{"formula": "CsErTe3Zn", "sg": "Cmcm, No. 63", "xc": "HSEsol", "volume [Å³ per atom]": 34.9, "measured": "volume 35.01 Å³/atom (153 K, diffraction)"}
{"formula": "CaV3O8", "sg": "P21/m", "xc": "r²SCAN+U", "volume [Å³ per atom]": 12.4}